| formula | space group | theory | theoretical lowest direct bandgap [eV] | measured |
|---|---|---|---|---|
| MgAl3ZrN5 | R3m | hybrid DFT (HSE06) | 3.37 | - |
| matlockite (lead chlorofluoride) | - | hybrid DFT (HSE06) | 4.57 | band gap 5.2 eV (single crystal, reflection spectroscopy) |